{"compound": "orthorhombic Ru1 Y1 Zr1", "space_group": "Pnma", "method": "GGA-PBEsol", "cell volume per atom [Å3/atom]": 21.4}
{"compound": "TlGaTeS", "space_group": "Fmmm", "method": "r²SCAN", "cell volume per atom [Å3/atom]": 28.5}
{"compound": "tetragonal Ag2 Cd1 Ge1 S4", "space_group": "I-42m", "method": "r²SCAN", "cell volume per atom [Å3/atom]": 23.0}
{"compound": "CuS2", "space_group": "Pa-3", "method": "r²SCAN", "cell volume per atom [Å3/atom]": 16.1, "expt.": "volume = 16.17 Å³/atom (diffraction)"}
{"compound": "CsHgScSeS2", "space_group": "Cmcm", "method": "HSEsol", "cell volume per atom [Å3/atom]": 27.2}
{"compound": "hexagonal Ac1 Be1 Si1", "space_group": "P63/mmc", "method": "r²SCAN", "cell volume per atom [Å3/atom]": 22.4}
{"compound": "cubic Fr1 O3 Pa1", "space_group": "Pm-3m", "method": "r²SCAN", "cell volume per atom [Å3/atom]": 17.7}
{"compound": "Pt5HgZn4", "space_group": "Cmcm", "method": "r²SCAN", "cell volume per atom [Å3/atom]": 15.0}
{"compound": "rhombohedral C2 Li1 O2 Ti3", "space_group": "R-3m", "method": "r²SCAN", "cell volume per atom [Å3/atom]": 9.6}
{"compound": "cubic Ag1 Cs1 Si1 Te3", "space_group": "P213", "method": "r2SCAN+rVV10", "cell volume per atom [Å3/atom]": 37.1}
{"compound": "triclinic O6 U1 W1", "space_group": "P-1", "system": "non-spin-polarized", "method": "r2SCAN+U", "cell volume per atom [Å3/atom]": 15.5}
{"compound": "tetragonal Al1 Cu2 In3", "space_group": "P4/mmm", "method": "r²SCAN", "cell volume per atom [Å3/atom]": 18.7}